Computed values

1. orthorhombic lanthanum lead germanide La5Pb2Ge2 (#64), (010) surface: r2SCAN electron work function 2.62 eV
2. Ir3Si5 (P-4n2): PBEsol volume 14.2 Å3/atom
3. rhombohedral Ti4GeB4N (#160), (01-18) surface: r2SCAN E_surf 2.38 J m⁻²
4. orthorhombic aluminum vanadium oxide Al2VO5 (#63): r2SCAN+U formation energy from the elements -3.01 eV/atom
5. hexagonal Ti2AsSe (#194): r2SCAN+rVV10 maximum local magnetic moment 0.49 μ_B, magnetization 0.00 T, absolute DOS spin polarization at EF 0.00 %, energy advantage of parallel spin alignment over the best alternative arrangement -6 meV per magnetic atom
6. TaSiP (P4/nmm): r2SCAN shear elastic modulus 117 GPa, modulus of elasticity 291 GPa
7. rock-salt YTe (Fm-3m): r2SCAN incompressibility 66 GPa; vs experiment: bulk modulus = 67 GPa (powder, high-pressure energy-dispersive XRD)
8. monoclinic Ni-Sn compound Ni3Sn4 (#12): r2SCAN incompressibility 113 GPa
9. PbMoO4 (I41/amd), temperature: 900, bands: hse06, carriers: electrons, doping: 19: AMSET without the carriers' screening of phonons (r2SCAN's bands fitted to HSE06's, with spin-orbit coupling) n-type carrier mobility at 900 K computed with AMSET 1 cm²/(V s), AMSET electron mobility along the second-best axis at 900 K 0.0 cm²/(V s), ratio of POP to total scattering rate for electrons in the pristine crystal at T = 900 K 99 %, polar optical phonon scattering rate of electrons in the pure crystal at 900 K 1382.3 per ps, μn from AMSET at 900 K and 10¹⁹ electrons/cm³ 1 cm²/(V s), AMSET n-type conductivity at 900 K for n = 10¹⁹ cm⁻³ 2 S/cm
10. cubic ordered Ba0.75Sr0.25O (#221): HSE06 theoretical Eg 3.44 eV
11. triclinic SiPO3N (#1), temperature: 300: r2SCAN κL along c at 300 K (r2SCAN-BTE) 26.22 W/mK
12. double perovskite strontium aluminum tantalate (#225), temperature: 300: HSE06 c-axis lattice thermal conductivity at 300 K from the Boltzmann transport equation with HSE06 9.11 W/mK
13. triclinic magnesium zirconium tantalum nitride Mg5ZrTa2N8 (#2): r2SCAN with the gap of HSE06, with independent particles extinction coefficient k of the film at 193 nm 1.25, n_film(193 nm) 2.19
14. rhombohedral ZnSi2Se (#160): r2SCAN shear elastic modulus 48 GPa, modulus of elasticity 118 GPa
15. orthorhombic zirconium tin oxide Zr3Sn5O16 (#65): r2SCAN incompressibility 208 GPa
16. RbSn3Sb3 (Pnma), temperature: 300: r2SCAN κL along c at 300 K (r2SCAN-BTE) 0.19 W/mK
17. Cs3Bi (Fm-3m): r2SCAN+rVV10 incompressibility 12 GPa
18. tetragonal cesium copper oxide CsCuO (#141): r2SCAN net magnetic moment μ 0.00 Bohr magnetons per atom
19. tetragonal ordered Mg0.5Zn0.5S (#115): HSE06 formation energy from the elements -1.26 eV/atom
20. Bi3TaO7 (C2221): r2SCAN+rVV10 theoretical density 9.44 g/cm³, signed distance to the hull of all other phases (positive above) 20 meV atom⁻¹, E_coh per atom 5.22 eV/atom; vs experiment: Bi3TaO7 (phase not stated): density = 9.327 g/cm³ (from XRD lattice parameters)
21. Y2AsTe (R-3m): r2SCAN+rVV10 net magnetic moment μ 0.00 Bohr magnetons per atom
22. Lu2Sc4SiS5 (Cm): r2SCAN net magnetic moment μ 0.00 Bohr magnetons per atom
23. K2BiNi2V3O12 (I41/acd): r2SCAN+U theoretical density 4.89 g/cm³, signed distance to the hull of all other phases (positive above) 37 meV atom⁻¹
24. trigonal Ta-Mo compound TaMo2 (#164), (10-10) surface: r2SCAN E_surf 3.18 J m⁻²